compound, space group, case, theory, remark, result, expt.
rhombohedral CoMnN2, R-3m, -, r²SCAN, the magnetic order is undecided, largest atomic moment 3.09 μB; magnetisation 0.00 T; size of the spin polarisation at Fermi level 0.00 %, -
NiWO4, P2/c, -, r²SCAN+U, -, formation energy -1.94 eV per atom, formation enthalpy -1.958 eV/atom (298 K)
orthorhombic Rb2SiAs2, Ibam, -, r²SCAN, -, bulk modulus 21 GPa, -
tetragonal Ag2MgSiTe4, I-42m, -, r²SCAN+rVV10, -, volume 30.8 Å³ per atom, -
Ca2SnCl6, P-31m, -, r²SCAN+rVV10, -, bulk modulus 34 GPa, -
(0001) hexagonal Zr5Ir3 surface, P6_3/mcm, -, r²SCAN, -, surface energy 1.70 J/m², -
rhombohedral Fe3Co3Si2, R3m, -, r²SCAN, -, net magnetic moment 1.38 μB per atom, "Fe1.5Co1.5Si (alloy, Fm-3m): saturation moment per atom 1.405 μB (1.8 K, SQUID magnetometry)"
monoclinic Sb2TeSe2, C2/m, -, "HSE06, with r²SCAN's spin-orbit correction", -, theoretical band gap in the cell 0.57 eV, -
rhombohedral Mn3SiC, R-3m, -, r²SCAN, -, bulk modulus 98 GPa, -
LiCaBi, Pnma, -, HSE06, -, theoretical band gap 1.10 eV, -
Cu2ZnGeTeS3, Cm, (001) surface, r²SCAN, may be polar, surface energy 0.86 J/m², -
Al5As3S3, Pmm2, -, AFQMC on cohesion (with the RPA's size correction), -, cohesive energy by AFQMC 4.17 eV per atom; share of the cohesive energy that comes from correlation 37 %, -
hexagonal KZnP, P6_3/mmc, -, r²SCAN, -, bulk modulus 42 GPa, -
HgSO4·H2O, Pna21, (100) surface, r²SCAN+rVV10, -, surface energy 0.48 J/m², -
cubic Ba2NiUO6, Fm-3m, -, r²SCAN, -, volume 14.5 Å³ per atom, -
(110) half-Heusler NbCoSb surface, -, -, r²SCAN, -, surface energy 1.10 J/m², -
monoclinic AgAuO2, P2_1/c, -, HSE06, -, theoretical least direct gap 2.10 eV, -
orthorhombic Y2SiSe, Cmcm, -, r²SCAN+rVV10, -, bulk modulus 87 GPa, -
LiNbO2, P63/mmc, -, r²SCAN+rVV10, -, net magnetic moment 0.00 μB per atom, -
Tl3BS3, P21/m, -, HSE06, -, theoretical least direct gap 1.83 eV; theoretical band gap with spin-orbit coupling 1.37 eV, -
triclinic NaSrP3O9·3H2O, P-1, -, r²SCAN0, -, theoretical least direct gap 8.50 eV; density 2.64 g/cm³; energy above competing phases 37 meV/atom, -
orthorhombic Hf5B6, Cmmm, -, r²SCAN, -, net magnetic moment 0.00 μB per atom, -
(101) tetragonal LaPd2Al2 surface, P4/nmm, -, r²SCAN, -, surface energy 1.35 J/m², -
(01-15) rhombohedral Zr4CN3 surface, R-3m, -, r²SCAN, -, surface energy 1.95 J/m², -
triclinic Te17Se12, P1, -, r²SCAN+rVV10, -, shear modulus 6 GPa; Young's modulus 15 GPa, -
cubic Co3InC, Pm-3m, -, r²SCAN, -, density 9.00 g/cm³; energy above competing phases 98 meV/atom; cohesive energy 4.74 eV/atom; states at Fermi level 0.36 per eV per atom, -
Cr3AlB4, Pmmm, -, r²SCAN, -, shear modulus 194 GPa; Young's modulus 451 GPa, -
Fe5AlSi4, P4/mmm, "(112) surface, no spin", r²SCAN, -, work function 4.84 eV, -
rhombohedral CaMgS2, R-3m, -, the RPA on a second structure type (on r²SCAN's orbitals), -, relative energy of the chalcopyrite form by the RPA 181 meV per atom; absolute RPA energy difference from the chalcopyrite form 181 meV per atom, -
tetragonal AgZn2InSe4, I-42m, -, r²SCAN+rVV10, -, shear modulus 19 GPa; Young's modulus 53 GPa, -
rhombohedral Ti2In2N, R-3m, -, r²SCAN+DMFT at 600 K with a fixed double counting, -, "magnetic ions' share of the states at the poorer edge of the gap by DMFT, taken as 0 if there is no gap or a wide band sets it 0.00 %", -
rhombohedral NiMnF6, R-3, -, spin-polarised G₀W₀@HSE06 (with r²SCAN+U's spin-orbit coupling added), -, splitting of the conduction edge between the spins by G0W0 from HSE06 with spin-orbit coupling 0.62 eV; band gap by G0W0 from HSE06 with spin-orbit coupling 5.26 eV; margin from the conduction edge up to the lowest empty d level by G0W0 from HSE06 with spin-orbit coupling 0.00 eV, -